We ran PBEsol on tetragonal Ga2Ir4Sr4SiGe [I4mm, no. 107] and found that its mean atomic volume is 22.6 A^3/atom.

When V2RhNi8 [C2/m] is calculated with MACE-MPA-0 (machine-learned potential), the mean atomic volume is 11.5 A^3/atom.

When monoclinic SnGeSi7C3 [Cm, no. 8] (-3% equibiaxial strain in (001)) is calculated with PET-OMat-S (machine-learned potential), the mean atomic volume is 15.3 A^3/atom.

When tetragonal SrSb4O6Br2 [I4/mmm, no. 139] (-1.5% equibiaxial strain in (001)) is calculated with vdW-DF3-opt1, the mean atomic volume is 17.5 A^3/atom.

When monoclinic SnInAu2 [Pm, no. 6] (Pm site ordering, fraction of unlike pairs = 0%) is calculated with PBEsol, the mean atomic volume is 22.5 A^3/atom.

We ran PBEsol on trigonal Bi2NiSr3O9 [P-3m1, no. 164] and found that its mean atomic volume is 13.7 A^3/atom.

When tetragonal Sn2Co [I4/mcm, no. 140] (-0.8% equibiaxial strain in (100)) is calculated with PBEsol, the mean atomic volume is 17.5 A^3/atom. In experiments on unstrained Sn2Co (I4/mcm), the volume is 18.42 Å³/atom (diffraction).

We ran r2SCAN+D3(BJ) on triclinic C22H25Br2NO2S2Ge [P-1, no. 2] and found that its mean atomic volume is 11.0 A^3/atom.